Computed values

DFT-PBE run on trigonal SnSi₅C₆ (P3m1), +3% uniaxial strain along [11-20] finished: calculated energy gap = 0.45 eV
PET-OMAD-S (machine-learned potential) run on rhombohedral Mg₂TiGeO₆ (R3), -1% biaxial strain in the (0001) plane finished: V/N = 9.9 Å^3/atom
SevenNet-l3i5+D3(BJ) (machine-learned potential) run on rhombohedral In₄Ga₃As₇ (R3m) finished: bulk modulus = 57 GPa
DFT-PBEsol run on ZrTa4C5 (C2/m), +0.8% biaxial strain in the (001) plane finished: V/N = 11.4 Å^3/atom
PW91 run on Y2PtZn (P4/mmm), -0.5% biaxial strain in the (001) plane finished: electronic DOS in a window of about ±0.2 eV centered on the Fermi energy = 0.596 states/eV per atom, mean magnitude of the group velocity on the Fermi surface = 4.452 10⁵ m/s
DFT-PBEsol run on tetragonal CdZn₂S₂Se (I4̄m2), +2% uniaxial strain along [100] finished: V/N = 22.2 Å^3/atom
PBEsol+D3(BJ) run on low cristobalite (SiO₂) finished: calculated minimum direct band gap = 5.675 eV; vs expt.: SiO2 (P42/mnm): optical gap = 8.75 eV (single crystal, 290 K, optical absorption threshold)
PBE+U run on RbKMnO2 (C2/c) finished: V/N = 20.7 Å^3/atom
CHGNet 0.3.0 (machine-learned potential) run on TaTe₂, two-dimensional crystal, +1.5% biaxial strain in its plane (remark: without LO-TO splitting) finished: highest optical phonon frequency at Γ = 153 cm^-1
PET-MAD-S 1.6 (machine-learned potential) run on NiAs-type MoN (P63/mmc), -1.2% uniaxial strain along [0001] finished: V/N = 10.0 Å^3/atom; vs expt.: unstrained MoN (P63mc): volume = 10.01 Å³/atom (diffraction)
DFT-HSE06 run on tetragonal HfGeSi₂O₈ (I4̄m2), on the lattice of HfZrSi2O8 finished: calculated minimum direct band gap = 2.300 eV
DFT-r2SCAN run on tetragonal MnCoB₂ (I4̄m2) finished: magnetic moment = 0.51 μ_B/atom; vs expt.: Co0.5Mn0.5B (alloy, Pnma): saturation moment per atom = 0.4245 μB (VSM)
DFT-PBEsol run on hexagonal HfSiC₂ (P6₃mc) (remark: doubtful) finished: static dielectric constant = 18.9
PW91 run on WTiCSi (R3m) (remark: doubtful: it includes the strain energy of another functional's geometry) finished: formation energy per atom = -0.38 eV atom⁻¹
DFT-PBEsol run on InAlPSb (Pmm2), +2.25% uniaxial strain along [100] finished: a = 4.300 angstrom, unit-cell edge length b = 4.270 angstrom, cell parameter along the c axis = 5.935 angstrom, density = 4.488 g/cc, ⟨dNN⟩ = 2.534 angstrom, shortest Al–neighbor distance in the first coordination shell = 2.459 angstrom
RPBE run on cubic RbSe₄I (F4̄3m) finished: V/N = 54.4 Å^3/atom